Calculated properties

Experiment gives TiSi2 (Fddd) a shear modulus of 116.9 GPa (single crystal, Hill average of Nakamura's measured elastic constants). Experiment gives TiSi2 (orthorhombic, Fddd) a Young's modulus of 270 GPa. Within r²SCAN, C40 TiSi2 (P6222) is found to have a shear modulus of 129 GPa and an E of 301 GPa.
Within r²SCAN, iron rhodium boride (FeRh6B3) (Cm) is found to have a shear modulus of 66 GPa and an E of 182 GPa.
Within r²SCAN, holmium iron boride (HoFe2B2) (I4/mmm) is found to have a shear modulus of 96 GPa and an E of 236 GPa.
Within r²SCAN+U, olivine-type AsLiMgO4 is found to have a shear modulus of 58 GPa and an E of 143 GPa.
eta-NTi4Zn2 was studied in r²SCAN, where its shear modulus equals 72 GPa and its E equals 186 GPa.
Within r²SCAN, the Hf-Zn compound Hf2Zn3 (I4/mmm) is found to have a shear modulus of 49 GPa and an E of 128 GPa.
GeInSe (R-3m) was studied in r²SCAN+rVV10, where its shear modulus equals 20 GPa and its E equals 51 GPa.
Within r²SCAN, SrCaTiNbO6 (F-43m) is found to have a shear modulus of 98 GPa and an E of 249 GPa.